| Crystal | Symmetry | System | Functional | Result | measured |
|---|---|---|---|---|---|
| Ca3FeN3 | P63/m | +1% biaxial strain in the (0001) plane, other dimensions held | PBEsol | electronic DOS in a window of about ±0.4 eV centered on the Fermi energy 0.314 states/eV per atom; max. atomic spin moment ms 1.711 μ_B; E_strain 1.651 meV atom⁻¹; ⟨σ∥⟩ (tension positive) 1.836 GPa | - |
| VBr3 (vanadium(III) bromide) | - | sheet, +1% biaxial strain in its plane | PBE | max. atomic spin moment ms 1.833 μ_B | - |
| ZnCd5Se5Te | Cm | - | PET-MAD-S 1.6 (machine-learned potential) | bulk modulus B0 47 GPa | - |
| KFeP3O9 | R3 | - | PBE+U | max. atomic spin moment ms 3.770 μ_B | - |
| BeCd3S2Se2 | P3m1 | - | revPBE | volume 25 Å³/atom | - |
| wurtzite gallium antimonide | - | - | PBE | unit-cell parameter a 4.382 Å; c-axis length 7.224 Å; crystal density 5.294 g/cc; mean nearest-neighbour distance 2.689 Å | GaSb (F-43m): density = 5.6137 g/cm³ (single crystal, 298 K) |
| HfZr3Si4 | Pmmm | - | PBE | volume 18 Å³/atom | - |
| WS2 (tungsten disulfide) | P63/mmc | - | PET-OMat-S+D3(BJ) (machine-learned potential) | volume 18 Å³/atom | volume = 17.68 Å³/atom (diffraction) |